Simulation summary

Compound, Space group, System, Method, Result, expt.
trigonal Al6As5P, P3m1, -, DFT (PBE), calculated min. direct gap 2.013 eV, -
CdGa2As2, Cmmm, at 2 GPa, r²SCAN+D3(BJ), largest Ga–ligand distance in the first coordination shell 2.802 Å; ΔV/V -2.829 %, -
blue gold (AuIn2), -, (001) in-plane biaxial strain of +1%, PBEsol+D3(BJ), calculated E_gap 0.00 eV, "unstrained AuIn2 (Fm-3m): band gap = 0 eV (a metal, no gap)"
D022 hafnium trialuminide, -, -, BLYP, density of states N(E) averaged over approximately EF ± 0.2 eV 0.329 states/eV per atom; avg. Fermi velocity vF 6.472 10⁵ m/s, -
Hf3ZrCN3, R3m, -1% uniaxial strain along [0001], DFT (r2SCAN), calculated E_gap 0.00 eV, -
tetragonal As2Au3In3N2, P4mm, -, DFT (r2SCAN), density of states N(E) averaged over approximately EF ± 0.2 eV 0.274 states/eV per atom, -
Cd2Sn2S3Te, Pmmm, -, BLYP, density of states N(E) averaged over approximately EF ± 0.2 eV 0.194 states/eV per atom, -
ZrWSn2S8, C2/m, -, DFT (r2SCAN), atomic volume 23.5 A^3/atom, -
CdBr2 (cadmium bromide), -, two-dimensional structure, DFT (PBEsol), mean in-plane stiffness (2D Young's modulus) 25.20 N/m, -
rutile (titanium dioxide), -, +1.5% [110] uniaxial strain, MACE-MPA-0 (machine-learned potential), "elastic strain energy 2.663 meV atom⁻¹; σ (uniaxial, tension positive) 5.237 GPa", -
tetragonal K3O8Ta, I-42m, (001) in-plane biaxial strain of +0.75%, WC, hole effective mass (harmonic mean over directions) 3.687 m₀, -
marcasite-type ruthenium diantimonide, Pnnm, -, HSE03, calculated E_gap 0.40 eV, "band gap = 0.3 eV (powder, 300 K, thermal activation of conductivity)"